Simulation summary

GaN (gallium nitride), (110) thin film, ca. 11 Å thick, outermost gallium exchanged for aluminum by DFT-PBEsol → theoretical E_g 1.65 eV
hexagonal Mo2WNbS8 in P-6m2 by optB88-vdW → average DOS within approximately ±0.4 eV of the Fermi level 0.197 states/eV per atom
fergusonite YNbO4 in C2/c by DFT-PBE → mean separation ⟨d⟩ between niobium and its 4 closest neighbors 1.892 Å
(11-20) wurtzite zinc telluride surface, 4.2 Å thick film by HSE06@PBE → theoretical E_g 3.55 eV; vs lab value: ZnTe (P63mc): optical gap 3.13 eV (nanostructure, 1.5 nm, (11-20) face, UV-Vis absorption)
trigonal Zn2MgTe3 in P3m1 by DFT-r2SCAN → unit-cell edge length a 4.394 Å, lattice constant c 10.84 Å
Al in Fm-3m, neutral O interstitial, 27-atom cell by PBE+D3(BJ) (remark: doubtful) → average DOS within approximately ±0.4 eV of the Fermi level 0.379 states/eV per atom
alpha-GeSe in Pnma, sheet, 2 layers by DFT-HSE06 → theoretical E_g (direct) 1.489 eV; vs lab value: GeSe (Pnma): smallest direct gap 1.52 eV (nanostructure, 4 layers, diffuse reflectance)
Th in Fm-3m by TPSS → average DOS within approximately ±0.4 eV of the Fermi level 1.389 states/eV per atom